First-principles data

EAM (force field) run on Ni2PdPt (P4/mmm, no. 123) finished: G_VRH = 55.54 GPa, Young's modulus E in the Hill approximation = 151.4 GPa, elastic tensor component C11 = 268.3 GPa, elastic tensor component C12 = 122.6 GPa, elastic tensor component C13 = 165.4 GPa, elastic tensor component C33 = 214.6 GPa
PBE run on Sr2ZrTiO6 (I4/m) (remark: without LO-TO splitting) finished: ω_max(Γ) = 782 cm-1
LAK run on B1 lithium chloride finished: atomic volume = 16.6 Å^3/atom; vs observed: volume = 17.00 Å³/atom (diffraction)
r2SCAN run on tiemannite (mercury selenide), at a pressure of 1 GPa finished: atomic volume = 29.1 Å^3/atom; vs observed: HgSe (F-43m) at ambient pressure: volume = 28.15 Å³/atom (diffraction)
PBEsol run on LiZnPS4 (I-4), -3% biaxial strain in the (001) plane finished: a-axis lattice constant = 5.552 Å, c lattice constant = 9.233 Å, D_calc = 2.702 g/cm^3, mean nearest-neighbor separation = 2.136 Å, minimum first-shell distance around P = 2.051 Å, longest P–neighbour distance in the first coordination sphere = 2.051 Å; vs observed: unstrained LiZnPS4 (I-4): a = 5.738, c = 8.914 Å (diffraction)
PBEsol run on CoFe (Cmmm, no. 65) finished: atomic volume = 10.9 Å^3/atom; vs observed: CoFe (Pm-3m): volume = 11.66 Å³/atom (diffraction)
rev-vdW-DF2 run on Mo4SSeTe6 (P3m1, no. 156), -1.6% biaxial strain parallel to (0001) finished: E_strained − E_unstrained = 6.819 meV atom⁻¹, half-trace of the in-plane stress tensor (compression negative) = -2.877 GPa
revTPSS run on MnFe (Pm-3m) finished: net magnetization = 1.56 Bohr magnetons per atom
PBE run on MoN2Ta (P-3m1, no. 164) finished: ΔH_f = -0.67 eV per atom
r2SCAN+D3(BJ) run on Mo4Se7Te (Cm), -1% uniaxial strain along [001] finished: calculated VBM–CBM gap = 0.93 eV
PBEsol run on SrTiO3 (P4mm), at 20 GPa finished: calculated E_g^dir = 2.240 eV; vs observed: SrTiO3 (cubic perovskite, Pm-3m) at ambient pressure: smallest direct gap = 3.77 eV (single crystal, 300 K, spectroscopic ellipsometry)
HSE06 run on AlN6Sc4Y (C2, no. 5) finished: calculated VBM–CBM gap = 1.32 eV